Simulation summary

HSE06@PBE predicts that Ge2SbS2I3 (Cmcm) (at 2 GPa) has a calculated E<sub>g</sub>^dir of 1.359 eV. PET-OMat-S (machine-learned potential) gives GeZrCSn (P3m1) a C<sub>44</sub> of 26.38 GPa, a ν (Hill average) of 0.328, a polycrystalline longitudinal sound velocity of 4.629 km s⁻¹, a polycrystalline transverse sound velocity of 2.343 km s⁻¹ and a Debye temperature derived from elastic moduli of 287.2 K. SevenNet-l3i5 (machine-learned potential) predicts that NbTaNa<sub>2</sub>O<sub>6</sub> (#146) (-1% (0001) biaxial strain) has a V/N of 13.2 Å³ per atom. DFT (PBE) predicts that Ni<sub>2</sub>TaHf<sub>2</sub>Si<sub>3</sub> (#8) (-2.4% (001) biaxial strain) has a N(E) within ~0.4 eV of E<sub>F</sub> of 0.426 states/eV per atom. DFT (PBE) predicts that CaGa2 (P6/mmm) has a V/N of 22.8 Å³ per atom. DFT (PBE) predicts that ideal β-cristobalite germanium dioxide has a cell length a of 7.967 angstrom, a mass density of 2.749 g/cm^3 and an average nearest-neighbor distance of 1.725 angstrom. Experiment gives GeO2 (phase not stated) a density of 4.228 g/cm³ (given as specific gravity). TPSS gives Zr2SiPb (Pmn21) (remark: doubtful: it includes the strain energy of another functional's geometry) a formation enthalpy of -0.42 eV/atom. DFT (PBE) predicts that Hg<sub>3</sub>Ca<sub>2</sub>Si (#166) has a formation enthalpy of -0.22 eV/atom. r2SCAN meta-GGA gives AlTaO4 (C2/m) (-2.25% uniaxial strain along [010], other dimensions held) (remark: doubtful) an electron band mass of 1.27 m₀. HSEsol predicts that a 2D form of ZrMo<sub>2</sub>O<sub>8</sub> (zirconium molybdate) (uniaxial strain ε<sub>yy</sub> = +3.2%, y in-plane and ⊥ shortest lattice vector) has a calculated E<sub>g</sub>^dir of 4.735 eV. DFT (PBEsol) gives CaMgHfGe2 (Cmmm) (+1% biaxial strain in the (001) plane) a first-shell Ca bond distance (max.) of 3.269 angstrom and a strain along the (001) plane normal of -0.849 %. MEAM (force field) gives alpha-titanium (#194) (+1.5% (0001) biaxial strain) a V/N of 17.9 Å³ per atom. As measured, unstrained Ti (P63/mmc) has a volume of 17.66 Å³/atom (diffraction).